First-principles data

At the HSE06 level, lithium nickel oxide [P21/c, no. 14] shows a calculated E_gap of 2.62 eV. In the lab, LiNiO2 (R-3m) shows a band gap of 0.4 eV (powder).
According to HSE06, ArCsZnCl3 [P21] has a calculated E_gap of 6.13 eV.
According to PBE, SrCrF4 [I4/mcm, no. 140] has a calculated E_gap of 2.05 eV.
At the r2SCAN level, Ra2AgO3 [P-1, no. 2] shows a calculated E_gap of 0.80 eV.